AuSn (space group R-3m) was studied in r2SCAN meta-GGA, where its electronic DOS in a window of about ±0.2 eV centered on the Fermi energy equals 0.414 states/eV per atom, its average electron speed at the Fermi level equals 14.01 10⁵ m/s and its total-energy difference E − E_P63/mmc equals 41.56 meV atom⁻¹.

Within AM05, a sheet of Sb6STe8 (+2.4% biaxial strain in its plane) is found to have an electron affinity of 4.67 eV.

Within WC, SrAl2HfO6 (space group P4/mmm) is found to have an average electron effective mass of 0.55 m₀.

Within DFT (PBE), Co₄SnP₈ (space group I4₁/a, tetragonal) is found to have a net spin moment of 0.00 μB/atom.

ordered Si₀.₁₂₅Ge₀.₈₇₅ (space group P4̄3m, cubic) ((110)-plane biaxial strain: +2%) was studied in Tersoff (force field) (remark: without LO-TO splitting), where its ω_max(Γ) equals 403 cm⁻¹.

ordered Sc₀.₅Al₀.₅N (space group P4/mmm, tetragonal) ((110)-plane biaxial strain: +1.6%) was studied in HSE03, where its theoretical band gap E_g equals 1.62 eV.

Within PW91, O3-NaTiS2 (space group R-3m) is found to have an electronic DOS in a window of about ±0.2 eV centered on the Fermi energy of 0.554 states/eV per atom, an average electron speed at the Fermi level of 2.605 10⁵ m/s, a spin polarization around the Fermi energy of 29.53 % and a largest on-site spin moment of 0.505 μ_B.

Ga₂Al₂SnO₈ (space group C2/m, monoclinic) was studied in WC, where its theoretical band gap E_g equals 2.73 eV.

MnWP₂O₈ (space group P2₁/m, monoclinic) was studied in r2SCAN meta-GGA, where its largest on-site spin moment equals 4.560 μ_B.

Within DFT (PBE), CsPbClBr2 (space group P4/mmm) is found to have a volume of 41.5 Å³ per atom.

Chevrel phase Mo₆CaS₈ (uniaxial strain ε = -0.8% along [0001]) was studied in rev-vdW-DF2 (remark: doubtful), where its electronic DOS in a window of about ±0.4 eV centered on the Fermi energy equals 0.454 states/eV per atom.

Within PBEsol+D3, a 2D sheet of bismuth chloride is found to have a theoretical E_g (direct) of 3.392 eV.

ordered In₀.₅Ga₀.₅Te (space group I222, orthorhombic) was studied in vdW-DF, where its formation energy equals -0.36 eV atom⁻¹.

Within PET-OMat-S+D3(BJ) (machine-learned potential), tin monoxide (space group Pmn2₁, orthorhombic) (uniaxial strain ε = -0.5% along [001]) is found to have a strain energy E_s of 0.049 meV atom⁻¹ and a stress along the uniaxial loading direction (positive for tension) of -0.117 GPa.

Within MACE-MPA-0 (machine-learned potential), CuAu-ordered Ga₀.₅In₀.₅P (space group P4̄m2, tetragonal) (under 1.5 GPa) (remark: without LO-TO splitting) is found to have an ω_max(Γ) of 333 cm⁻¹. Measurements on Ga0.5In0.5P (alloy, F-43m) at ambient pressure find a highest zone-centre phonon of 372 cm⁻¹ (infrared transmission).

Within rev-vdW-DF2, W2MoZrS8 (space group P-6m2) is found to have a formation energy of -1.06 eV atom⁻¹.

Within DFT (PBEsol), Fe₆CoNi₅ (space group P4/mmm, tetragonal) ((001)-plane biaxial strain: +1%) (remark: doubtful: the average over energy may be far from the value at the Fermi level itself, and can even change the other way) is found to have an electronic DOS in a window of about ±0.4 eV centered on the Fermi energy of 0.882 states/eV per atom.

TaNbO5 (space group Pmm2) (+3.38% shear strain between [100] and [001]) was studied in DFT (PBEsol), where its theoretical E_g (direct) equals 2.532 eV.

Within DFT (PBE), W2MoO9 (space group Cmmm) (-0.5% biaxial strain in the (001) plane) is found to have an a-axis length of 7.422 Å, a b-axis lattice constant of 12.83 Å, a lattice constant c of 3.832 Å, a volumetric mass density of 5.532 g/cm3, an average nearest-neighbor distance of 1.910 Å and a shortest Mo–neighbor distance in the first coordination shell of 1.904 Å.

Within r2SCAN meta-GGA, CdCu3SnSiO8 (space group R3m) (-3% biaxial strain in the (0001) plane) is found to have a largest on-site spin moment of 0.670 μ_B.

ordered Sb₂S₁.₅Te₁.₅ (space group C2/m, monoclinic) ((100)-plane biaxial strain: -1.5%) was studied in PBE+D3(BJ), where its a-axis length equals 20.42 Å, its b-axis lattice constant equals 4.011 Å, its lattice constant c equals 6.802 Å, its volumetric mass density equals 5.774 g/cm3, its average nearest-neighbor distance equals 2.757 Å and its shortest Sb–neighbor distance in the first coordination shell equals 2.587 Å.

Al4P3As (space group Amm2) was studied in GFN1-xTB (tight binding), where its frequency of the lowest Γ-point optical mode (negative values denote imaginary frequencies) equals 69.59 cm⁻¹.

Within DFT (PBE), KSrCl₃ (space group P4/mbm, tetragonal) is found to have a C33 of 58.58 GPa, a C44 of 7.58 GPa and a Poisson's ratio from the Hill-averaged bulk and shear moduli of 0.313.

ordered Si₀.₅Ge₀.₅ (space group P3m1, trigonal) (under 2 GPa) was studied in DFT (PBE), where its frequency of the lowest Γ-point optical mode (negative values denote imaginary frequencies) equals 55.41 cm⁻¹.